Calculated properties

formula & symmetry & case & measured & theory & remark & result \\
\hline
B2 IrAl & Pm-3m & - & - & hybrid DFT (HSE06) & doubtful: the average over energy may be far from the value at the Fermi level itself, and can even change the other way & N(E) within ~0.2 eV of E$_F$ 0.151 states/eV per atom \\
Bi$_3$PtNi & P2$_1$/m & P = 4 GPa & - & HISS+SOC & - & N(E) within ~0.2 eV of E$_F$ 0.403 states/eV per atom \\
BiCu & Pmma & +1% (001) biaxial strain & - & rev-vdW-DF2 & doubtful & N(E) within ~0.2 eV of E$_F$ 0.363 states/eV per atom \\
Ru$_5$Ir & Cmmm & -3% (001) biaxial strain & - & DFT (LDA) & - & N(E) within ~0.2 eV of E$_F$ 0.965 states/eV per atom \\
Co$_2$CaAs$_2$ & I4/mmm & keeping the YCo$_2$As$_2$ lattice & unstrained Co2CaAs2 (I4/mmm): ordered moment 0.37 μB (for Co, 10 K, saturation magnetisation) & hybrid DFT (HSE06) & - & N(E) within ~0.2 eV of E$_F$ 0.284 states/eV per atom; spin polarization ratio near the Fermi energy 7.11 %; highest spin moment of any atom 1.011 μB \\
AgOsSc$_2$ & P4/mmm & - & - & DFT-PBEsol & - & N(E) within ~0.2 eV of E$_F$ 0.478 states/eV per atom; average electron speed at the Fermi level 5.357 10⁵ m/s \\
TiCu2Al & Fm-3m & -2.4% biaxial strain in the (111) plane & - & TM & - & N(E) within ~0.2 eV of E$_F$ 0.408 states/eV per atom; average electron speed at the Fermi level 5.119 10⁵ m/s \\
GaZr$_5$HfSb$_2$ & Amm2 & -2% (001) biaxial strain & - & HISS+SOC & - & N(E) within ~0.2 eV of E$_F$ 0.265 states/eV per atom \\
SnTa$_2$S$_2$Se$_4$ & P3m1 & - & - & MS0 & - & N(E) within ~0.2 eV of E$_F$ 0.523 states/eV per atom \\
ZnSnMgSe$_3$ & P3m1 & keeping the CdSnZnSe$_3$ lattice & - & DFT-PBEsol & - & N(E) within ~0.2 eV of E$_F$ 0.058 states/eV per atom \\
Mn$_2$V$_6$Hf & C2/m & - & - & r²SCAN+rVV10 & - & N(E) within ~0.2 eV of E$_F$ 0.974 states/eV per atom \\
SnCu$_5$Mg & P4/mmm & keeping the MgPt$_5$Sn lattice & - & hybrid DFT (HSE06) & - & N(E) within ~0.2 eV of E$_F$ 0.351 states/eV per atom \\